At the r2SCAN level, monoclinic HfO2 (P21/c) shows an a of 5.114 Å, a lattice parameter b of 5.182 Å, a unit-cell parameter c of 5.295 Å and a β (conventional cell) of 99.47 degrees. Experiment gives it a = 5.116, b = 5.172, c = 5.295 Å (on the paper's own axes).

According to r2SCAN, the (100) surface of In2GaAsSb2 (I-4m2) (8.8 Å film) has a calculated smallest direct gap of 0.827 eV.